Computed values

With HISS, we obtain for Ag2 I6 Ir1 (R-3) a calculated band-gap energy of 0.00 eV.
Calculations on HfZr2S3Te3 (Cm) (at 3 GPa) with TM yield a calculated band-gap energy of 0.00 eV.
Calculations on C16H10ZnN4O2 (P-1) (pressurized to 6 GPa) with PBE0 yield a calculated band-gap energy of 3.77 eV.
Calculations on gamma-glycine (C2H5NO2) (pressurized to 2 GPa) with HSE06+D3 yield a calculated band-gap energy of 6.88 eV. Experimentally, C2H5NO2 (P31) at ambient pressure has an optical gap of 4.86 eV (UV-vis transmission).
Calculations on H1 S1 Y1 (P-6m2) with DD-r²SCANH yield a calculated band-gap energy of 2.72 eV.
Calculations on S3 Se3 Ti1 Zr2 (R3) (uniaxially strained by -0.5% along [11-20]) with HSE06+D3 yield a calculated band-gap energy of 0.90 eV.
With PBEsol, we obtain for Sr2PtCoSi2 (P-4m2) (+1.6% biaxial strain in the (001) plane) a calculated band-gap energy of 0.00 eV.
With TM, we obtain for Cl4 K2 Pb1 (C2/m) ((001) in-plane biaxial strain of -0.8%) a calculated band-gap energy of 3.52 eV.